When C4Cl3CoO4Si (space group R3) is calculated with LDA, the calculated smallest valence-to-conduction band gap at the same k-point is 3.965 eV.

We ran r²SCAN on monoclinic CrHfNaTe₄ (space group Cm, no. 8) (ferromagnetic configuration) and found that its E_f is -0.84 eV/atom.

We ran vdW-DF2 on monoclinic Ga₃In₂P₅ (space group Cm, no. 8) (remark: doubtful: the gap is so narrow that the bands may be inverted) and found that its m_h* (harmonic average over directions) is 0.056 m_0.

When orthorhombic CaS₃V (space group Cmc2₁, no. 36) is calculated with PBEsol, the E_f is -1.24 eV/atom.

We ran TASK on monoclinic Pb₃Se₄ (space group C2/m, no. 12) and found that its density of states N(E) averaged over approximately E_F ± 0.2 eV is 0.501 states/eV per atom.

When tetragonal HfInRhRu (space group P4/nmm, no. 129) is calculated with r²SCAN (remark: doubtful), the density of states N(E) averaged over approximately E_F ± 0.4 eV is 0.211 states/eV per atom.

When tetragonal KO₇V₂Y (space group P4/mmm, no. 123) is calculated with r²SCAN, the calculated lowest unoccupied minus highest occupied band energy on the Brillouin-zone sampling grid (can exceed the band gap, 0 if smaller than 0.1 eV) is 0.25 eV.

We ran HSE06 on hexagonal MgO₆Sc₂Si (space group P-6m2, no. 187) and found that its V/N is 10.7 Å3/atom.

We ran rMS-RPBEl on cubic Ba₂MgMnO₆ (space group Fm-3m, no. 225) and found that its density of states N(E) averaged over approximately E_F ± 0.2 eV is 0.859 states/eV per atom, its spin polarization near the Fermi level is 96.32 % and its largest single-site spin moment (m_max) is 2.104 μ_B.

When orthorhombic Co₂GeNb₂Si (space group Pmc2₁, no. 26) is calculated with PET-OMat-S (machine-learned potential), the V/N is 13.9 Å3/atom.

We ran PBEsol on rhombohedral Co₂Fe₂Ni (space group R3m, no. 160) (-1.2% isotropic strain within the (0001) plane) and found that its V/N is 10.5 Å3/atom.

We ran PET-OMat-S (machine-learned potential) on ThSi2-type yttrium disilicide (space group I4₁/amd, no. 141) and found that its min. optical phonon freq. at Γ (imag. as negative) is 96.02 cm⁻¹.

When monoclinic AlLu₂O₆Sc (space group C2/m, no. 12) (-3% [010] uniaxial strain) is calculated with PBEsol, the min. optical phonon freq. at Γ (imag. as negative) is -65.15 cm⁻¹, the average high-frequency dielectric constant is 4.544 and the polarization-averaged long-wavelength refractive index is 2.132.

When ZnAg2C2O6 (space group P-3) is calculated with r²SCAN, the electron effective mass m* is 0.60 m_0.

We ran rigid-ion Morse (force field) on monoclinic CaFeLiO₃ (space group C2, no. 5) and found that its V/N is 10.7 Å3/atom.

Measurements on unstrained NbTe4 (P4/mcc) find a volume of 28.88 Å³/atom (diffraction). We ran MACE-MPA-0 (machine-learned potential) on tetragonal niobium tetratelluride (NbTe₄) (space group P4/mcc, no. 124) (+1.5% isotropic strain within the (100) plane) and found that its V/N is 30.1 Å3/atom.

We ran B3LYP on orthorhombic scandium tantalate (ScTaO₄) (space group Cmmm, no. 65) (-2% [010] uniaxial strain) and found that its calculated smallest valence-to-conduction band gap at the same k-point is 4.140 eV.

We ran r²SCAN on YbPdAs (space group P-62m) (at 2 GPa) (remark: doubtful: the pseudopotential, basis or grid may have caused an error) and found that its volumetric change is -1.942 %.

In experiments on VB (Cmcm), a = 3.062, b = 8.05, c = 2.973 Å (295 K, diffraction, on the paper's own axes). In experiments on unstrained VB (orthorhombic, Cmcm), the density is 5.6 g/cm³ (theoretical density). We ran r²SCAN on CrB-type VB (space group Cmcm) (-1.5% uniaxial strain along [010]) and found that its lattice parameter a is 3.044 Å, its unit-cell edge length b is 7.891 Å, its c-axis lattice parameter is 2.962 Å, its mass per unit volume is 5.765 g/cm^3, its mean nearest-neighbour distance is 2.006 Å and its shortest center-to-vertex distance in the V coordination polyhedron is 2.225 Å.

When tetragonal niobium monoxide (NbO) (space group I-4m2, no. 119) is calculated with PBEsol+DMFT, the maximum long-time d-shell magnetic moment in the paramagnetic phase is 0.128 μ_B, the maximum equal-time d-shell moment is 1.598 μ_B and the mass enhancement m*/m is 1.118.

We ran PBEsol+D3 on monoclinic cadmium metasilicate (CdSiO₃) (space group P2₁/c, no. 14) and found that its m_h* (harmonic average over directions) is 3.352 m_0.

When monoclinic BiO₂SbSr₂Te₃ (space group Cm, no. 8) is calculated with HSE06, the calculated smallest valence-to-conduction band gap at the same k-point is 1.347 eV.

When rhombohedral Hg₄SeTe₄Zn (space group R3m, no. 160) is calculated with SevenNet-l3i5 (machine-learned potential), the elastic stiffness constant C44 is 10.77 GPa, the Poisson's ratio (Hill) is 0.343, the isotropic aggregate V_P is 2.749 km/s, the transverse elastic wave velocity in the polycrystal is 1.345 km/s and the θ_D from the mean sound velocity is 138.6 K.

When tetragonal Bi₄Ta₃ (space group I4/mmm, no. 139) (using the Ta₃Sb₄ cell parameters) is calculated with MS-B86bl, the density of states N(E) averaged over approximately E_F ± 0.2 eV is 0.506 states/eV per atom.